First-principles data

In₃GaO₆ (indium gallium oxide) (space group Ia3̄) / r2SCAN meta-GGA / E_b (hydrogenic donor): 26.6 meV / orbit radius of a donor electron in the hydrogenic model: 24.1 Å / static relative permittivity ε_r screening a point charge: 11.2
Tb₃Co₂Ge₄ (terbium cobalt germanide) (space group C2/m) / r2SCAN meta-GGA / formation energy per atom: -0.74 eV/atom
FeGa₂F₉ (iron gallium fluoride) (space group P3̄c1) / HSE06 hybrid DFT / theoretical band gap: 5.43 eV
NaCeFe₄As₄ (sodium cerium iron arsenide) (space group Cmmm) / r2SCAN meta-GGA / volume: 18.8 A^3/atom
EuGdCuO₄ (europium gadolinium copper oxide) (space group I4mm) / r2SCAN+U+rVV10 / formation energy per atom: -2.77 eV/atom
inverse spinel magnesium ferrite(001) slab (space group P4₁22) / r2SCAN+U (remark: may be polar) / surface energy σ: 1.64 J/m²
CdSnGeAsP (space group P1), (011) surface / r2SCAN+rVV10 (remark: perhaps lowered by a distortion) / surface energy σ: 0.65 J/m²
Hg₅Se₄S (space group R3m) / r2SCAN+rVV10 / elongation of the equilibrium morphology: 1.01 / ECS flatness: 1 / Wulff area fraction of the main facet family: 50 % / weighted surface energy of the Wulff shape: 0.32 J/m² / 5 nm particle formation energy: -0.146 eV/atom / sphericity of the equilibrium crystal shape: 0.91
Sc₅Sn₃ intermetallic (space group P6₃/mcm) / r2SCAN meta-GGA / shear modulus: 56 GPa / tensile modulus: 136 GPa
Rb₂Se₂S (space group Cmc2₁) / r2SCAN+rVV10 / bulk modulus B: 17 GPa
MgSi₂₃ (magnesium silicide) (space group Pm3̄n) / r2SCAN meta-GGA / bulk modulus B: 81 GPa
Li₂Ba₂CeO₅ (lithium barium cerium oxide) (space group C2/m) / HSE06 hybrid DFT / magnetic moment: 0.00 Bohr magnetons per atom
YBiTe₃ (yttrium bismuth telluride) (space group R3m) / the study of doping limits (r2SCAN+rVV10, against HSE06's band edges) / p-type dopability limit above the valence band edge: -0.01 eV / n-type doping limit below the CBM: 0.42 eV
Cu2MgGeSe4 (space group I-42m) / HSE06 hybrid DFT / theoretical E_g (direct): 1.28 eV / density ρ: 4.90 g cm⁻³ / ΔE vs. competing phases: -4 meV/atom
Sr₄Zr₄O₁₁ (strontium zirconium oxide) (space group Pm) / HSE06 hybrid DFT / theoretical E_g (direct): 0.83 eV / theoretical band gap including spin-orbit coupling: 0.73 eV
LaOsGe₃ (lanthanum osmium germanide) (space group I4mm), (101) surface / r2SCAN meta-GGA / surface energy σ: 1.29 J/m²
half-Heusler ZrCoBi(331) slab, spin polarization neglected / r2SCAN+rVV10 (remark: may be polar) / surface energy σ: 1.98 J/m²
CeSbS (space group P4/nmm) / r2SCAN+rVV10 / formation energy per atom: -1.74 eV/atom
Ruddlesden-Popper strontium orthotitanate / G0W0 with the Bethe-Salpeter equation (from r2SCAN) (remark: estimated for the indirect exciton, with the direct one at 3.87 eV) / theoretical E_g^opt (G0W0+BSE): 3.58 eV; vs measured: band gap = 3.52 eV (powder, 295 K, diffuse reflectance)
K3YV2O8 (space group P-3m1) / r2SCAN meta-GGA / volume: 16.3 A^3/atom; vs measured: volume = 16.37 Å³/atom (293 K, diffraction)
BaCuS₃ (barium copper sulfide) (space group P2₁) / r2SCAN meta-GGA / magnetic moment: 0.00 Bohr magnetons per atom
MgSb₂Te₄ (space group R3̄m) / r2SCAN+rVV10 / theoretical minimum vertical gap of the isolated monolayer minus its band gap: 0.12 eV / single-layer E_vac − E_VBM (E_vac − E_F for a metal): 4.948 eV / work function difference ΔΦ between the two faces of a free-standing layer: 0.00 eV / theoretical bandgap difference ΔE_g (isolated layer minus bulk crystal): 0.41 eV / isolated-layer net areal moment density m/A: 0 μB per nm²
Gd₃Ni₆Al₂ intermetallic (space group Im3̄m), (111) surface / r2SCAN meta-GGA / E_vac − E_F: 3.66 eV
aluminum antimonide / DFT-LDA / formation energy per atom: -0.15 eV/atom; vs measured: formation enthalpy = -12.034 kcal/mol (298 K)
elpasolite CLYC (space group Fm3̄m) / r2SCAN meta-GGA / density ρ: 3.30 g cm⁻³ / ΔE vs. competing phases: -19 meV/atom / cohesive energy per atom: 3.95 eV/atom; vs measured: density = 3.31 g/cm³
InGa₃N₄ (indium gallium nitride) (space group Cm), Ni replacing Ga (NiGa) / r2SCAN, against HSE06's band edges / acceptor ionization energy: 1.62 eV / energy separation between the deepest defect level and the nearest band edge: 0.56 eV
InIrO4 (space group P21/c) / r2SCAN+rVV10 / magnetic moment: 0.00 Bohr magnetons per atom
NaNiIO6 (space group P312) / r2SCAN+U / magnetic moment: 0.00 Bohr magnetons per atom
La₇ScNb₂₄O₇₂ (lanthanum scandium niobium oxide) (space group Cm) / r2SCAN meta-GGA / density ρ: 5.02 g cm⁻³ / ΔE vs. competing phases: 37 meV/atom / cohesive energy per atom: 6.85 eV/atom
Sc2MgO (space group R-3m) / r2SCAN meta-GGA / lowest antisite pair formation energy: 1.32 eV
Li₃Pd₃Be₂ intermetallic (space group P6̄2m), (101̄0) surface / r2SCAN meta-GGA / surface energy σ: 1.04 J/m²
Tb₂SnS₅ (terbium tin sulfide) (space group Pbam) / r2SCAN+rVV10 / density ρ: 5.99 g cm⁻³ / ΔE vs. competing phases: -5 meV/atom; vs measured: density = 6.002 g/cm³ (orthorhombic, from X-ray cell)